Computed values

Compound; Space group; Theory; Result; lab value
Ag1 As2 Ce1; P4/nmm; r2SCAN; net spin moment 0.00 μ_B/atom; Ag1 As2 Ce1 (orthorhombic ordered variant of HfCuSi2 type, Pbcm): saturation moment per atom 0.3 μB (single crystal, in a saturating field, 2 K, isothermal magnetisation)
Ag2 In1 Mg1 Te4; I-4; r²SCAN+rVV10; enthalpy of formation -0.36 eV/atom; -